- CdAl2SeS3 in P21: HSE06 hybrid DFT theoretical band gap 3.54 eV
- TaFe2Co in F-43m: r2SCAN meta-GGA net magnetization 1.47 μ_B/atom
- L12 Fe3Ni in #221: r2SCAN meta-GGA maximum local magnetic moment 2.94 Bohr magnetons, saturation magnetization 2.29 T, magnitude of the spin polarization at the Fermi level 74 %, ferromagnetic stabilization energy relative to the lowest competing magnetic order 110 meV per magnetic atom
- trigonal CaZn2N2 in #164: an optimally tuned hybrid (PBE-based) tuned short-range exact-exchange mixing parameter 16.3 %, position variance ⟨r²⟩ − ⟨r⟩² of the tuning Wannier function 2.66 Å²
- orthorhombic Mg2BeSe3 in #44: r2SCAN meta-GGA density ρ 3.55 g/cm3, cohesive energy E_c 3.71 eV per atom
- hexagonal AuCN in #183: an optimally tuned hybrid with spin-orbit coupling theoretical band gap 1.85 eV
- tetragonal BeP2O6 in #98: DFT (PBE) volume per atom 24.2 A^3/atom; vs experimental value: BeP2O6 (P21/c): volume = 11.51 Å³/atom (diffraction)
- RbLiAgCl3 in Cc: HSE06 hybrid DFT theoretical band gap 4.49 eV
- tetragonal Be(BF4)2 in #81: HSE06 hybrid DFT theoretical band gap 10.90 eV
- tetragonal Mn4NI5 in #82: r2SCAN+U density ρ 4.26 g/cm3, decomposition energy (negative if stable) 105 meV per atom
- monoclinic Mn2BrCl3 in #4: r2SCAN+U volume per atom 23.8 A^3/atom
- tetragonal SrSO4 in #88: r2SCAN meta-GGA density ρ 3.98 g/cm3, decomposition energy (negative if stable) 36 meV per atom, cohesive energy E_c 5.07 eV per atom; vs experimental value: SrSO4 (α, rhombic, Pnma): density = 3.96 g/cm³ (293 K)